Calculated properties

| compound | symmetry | case | experimental value | theory | remark | result |
|---|---|---|---|---|---|---|
| monoclinic Si2Se2SO | C2 | - | - | r²SCAN | - | computed bandgap energy 3.01 eV |
| YTl2BiSeS3 | Pm | - | - | HSE | - | computed lowest direct bandgap 1.822 eV |
| tetragonal AlGaSe5 | I-4 | at a pressure of 0.5 GPa | - | r²SCAN | - | lowest zone-center optical phonon frequency (negative if imaginary) 92.61 cm⁻¹; average ε_∞ 8.866; n_avg (long-wavelength limit, mean over directions) 2.978; extraordinary minus ordinary refractive index -0.660 |
| tetragonal LuRhAu2 | P4/mmm | - | - | HSE | - | C33 217.0 GPa; C44 87.37 GPa; Poisson's ratio (Voigt–Reuss–Hill average) 0.349; v_L (polycrystal) 3.660 km s⁻¹; transverse acoustic velocity v_T in polycrystalline form 1.763 km s⁻¹; Debye temperature from elastic constants 226.9 K |
| monoclinic YHOSe | P2_1/m | biaxially strained by -3% in the (001) plane | - | GGA-PBEsol | - | strain energy per atom 12.65 meV/atom; average in-plane stress (tensile positive) -4.213 GPa |
| orthorhombic ordered Mo0.625W0.375 | Cmmm | - | - | r²SCAN | - | electron-phonon interaction constant lambda 0.360; electron mean free path at 300 K 13.63 nm |
| trigonal TiCuAl4 | P3m1 | - | - | MS-B86bl | - | density of electronic states g(E) within roughly 0.2 eV on either side of the Fermi level 0.578 states/eV per atom |
| orthorhombic Al2InGaPSb3 | Amm2 | - | - | AM05 | - | lowest zone-center optical phonon frequency (negative if imaginary) 28.59 cm⁻¹ |
| trigonal Pb2MgS3 | P-3m1 | lattice fixed to that of Pb2CdS3 | - | LDA | - | computed lowest direct bandgap 0.588 eV |
| Nb2W2VC5 | P3m1 | - | - | OFR2 | - | density of electronic states g(E) within roughly 0.2 eV on either side of the Fermi level 0.595 states/eV per atom |
| orthorhombic CrAu5 | Cmmm | - | - | r2SCAN-L | - | magnetic moment per atom 0.00 μB/atom |
| YNiHgGe2 | I-4m2 | - | - | MACE-MPA-0 (machine-learned potential) | - | lowest zone-center optical phonon frequency (negative if imaginary) -41.04 cm⁻¹ |
| orthorhombic Cu2ZnSiS2Se2 | Fmm2 | biaxially strained by -2% in the (001) plane | - | MACE-MPA-0 (machine-learned potential) | - | average volume per atom 19.8 Å³ per atom |
| hexagonal YNb2B6 | P6/mmm | - | - | HSE | - | density of electronic states g(E) within roughly 0.2 eV on either side of the Fermi level 0.204 states/eV per atom |
| tetragonal Ag5Cu3 | P4/mmm | [110] axis strained uniaxially by +1.5% | - | HSE | - | density of electronic states g(E) within roughly 0.2 eV on either side of the Fermi level 0.228 states/eV per atom; strain energy per atom 0.969 meV/atom; axial stress under uniaxial loading (tensile positive) 1.212 GPa |
| rhombohedral Ga3BP4 | R3m | - | - | r2SCAN+D4 | - | formation energy -0.33 eV per atom |
| rhombohedral Y2ZnTiO6 | R-3 | - | - | HSE | - | computed bandgap energy 4.96 eV |
| tetragonal silver indium ditelluride | I-42m | biaxially strained by +1% in the (110) plane | unstrained AgInTe2 (I-42d): highest zone-centre phonon = 168 cm⁻¹ (far-infrared reflectivity) | r²SCAN | without LO-TO splitting | ω_max(Γ) 207 cm⁻¹ |
| NiAs-type CrS | P63/mmc | on the lattice of NbS | - | MACE-MPA-0 (machine-learned potential) | without LO-TO splitting | ω_max(Γ) 207 cm⁻¹ |
| orthorhombic Rb2LiSb | Cmcm | - | - | SevenNet-0+D3(BJ) (machine-learned potential) | - | highest zone-center phonon frequency of the computed cell 334.2 cm⁻¹ |
| tetragonal In3GaAl2Sb6 | P-4m2 | - | - | PET-OMAD-S+D3(BJ) (machine-learned potential) | - | Hill shear modulus 23.42 GPa; Young's modulus (Voigt–Reuss–Hill average) 60.83 GPa; C11 89.00 GPa; C12 22.44 GPa; C13 40.17 GPa; C33 69.92 GPa |
| trigonal ZrCo2P2 | P-3m1 | - | - | GGA-PBEsol | - | C33 297.4 GPa; C44 104.6 GPa; Poisson's ratio (Voigt–Reuss–Hill average) 0.304; v_L (polycrystal) 6.835 km s⁻¹; transverse acoustic velocity v_T in polycrystalline form 3.625 km s⁻¹; Debye temperature from elastic constants 504.4 K |
| monoclinic Cd3Al3SbAs2Se3 | Cm | - | - | GGA-PBEsol | - | formation energy -0.46 eV per atom |
| tetragonal Cu2ZnI4 | P-42m | - | - | PET-OMat-S+D3(BJ) (machine-learned potential) | - | average volume per atom 29.7 Å³ per atom |